crystal  symmetry  system  theory  remark  result  expt.
monoclinic Co2Al9  P2_1/c  -  r2SCAN  -  average energy of a set of vacancies 1.31 eV  -
hexagonal LiBaP (10-11)  P6_3/mmc  -  r2SCAN  -  IP 2.58 eV  -
hexagonal SrGaSn  P6_3/mmc  -  r2SCAN+rVV10  -  V/N 28.0 Å³ per atom  volume = 27.91 Å³/atom (diffraction)
orthorhombic CePd2Al  Pnma  -  r2SCAN  -  density ρ 8.10 g/cm^3; energy above the convex hull of competing phases -6 meV/atom; E_coh 4.81 eV per atom; N(E_F) 0.64 per eV per atom  -
monoclinic Pd7Se2 (012)  P2_1/c  -  r2SCAN  -  H adsorption energy (r2SCAN) -0.48 eV; S adsorption energy (r2SCAN) -0.80 eV; r2SCAN adsorption energy of H relative to that of S 0.32 eV  -
Lu2Co2Al  Immm  (013) surface  r2SCAN  -  specific surface energy 1.57 J m⁻²  -
Y5S4  I4/m  -  PBEsol  -  V/N 22.1 Å³ per atom  -
YMnW2O8  P2  -  r2SCAN+U  -  bulk elastic modulus 146 GPa  -
Heusler DyPd2Sn  -  -  r2SCAN  -  density ρ 10.74 g/cm^3; energy above the convex hull of competing phases 15 meV/atom; N(E_F) 0.46 per eV per atom  -
orthorhombic MgCu2Ga3  Immm  -  r2SCAN  -  magnetization M 0.00 Bohr magnetons per atom  -
monoclinic bismuth selenide (10-1)  C2/m  -  r2SCAN+rVV10  perhaps lowered by a distortion  specific surface energy 0.24 J m⁻²  -
orthorhombic CuPtAsS2  Cmc2_1  -  r2SCANh  -  magnetization M 0.00 Bohr magnetons per atom  -